Calculated properties

Compound & Symmetry & Case & Theory & Computed E_gap [eV] & lab value \\
\hline
CoAg2Cu & P4/mmm, tetragonal & - & DFT (LDA) & 0.00 & - \\
RuCu4 & I4/mmm, tetragonal & - & hybrid DFT (HSE06) & 0.00 & - \\
Mg6NiPtPd4 & I4/mmm, tetragonal & under uniaxial strain of -1.6% in the [001] direction & hybrid DFT (HSE06) & 0.00 & - \\
orthorhombic ruthenium diboride & - & -0.5% (010) biaxial strain & hybrid DFT (HSE06) & 0.00 & unstrained RuB2 (orthorhombic layered, puckered boron honeycomb, Pmmn): band gap 0 eV (metallic, no gap) \\
In5NP2As2 & R3m, rhombohedral & external pressure of 2 GPa & hybrid DFT (HSE06) & 0.00 & - \\
BaSrIr4Ge4 & Cmmm, orthorhombic & lattice parameters set to SrCaIr4Ge4 values & r2SCAN+SOC & 0.00 & - \\
KYSe2 & C2/m & - & DFT (r2SCAN) & 2.42 & - \\
Ti3Hf & Amm2, orthorhombic & lattice parameters set to Ti3Nb values & WC & 0.00 & - \\
Al2BAs3 & P3m1, trigonal & external pressure of 4.5 GPa & MN12-SX & 1.41 & - \\
Cu2CdSnSeSTe2 & Cm, monoclinic & - & DFT (LDA) & 0.00 & - \\
Be3SO2 & Cmc21, orthorhombic & - & hybrid DFT (HSE06) & 6.59 & - \\
Ca2La4Sn2AsN & I4/mmm, tetragonal & - & DFT (LDA) & 0.00 & - \\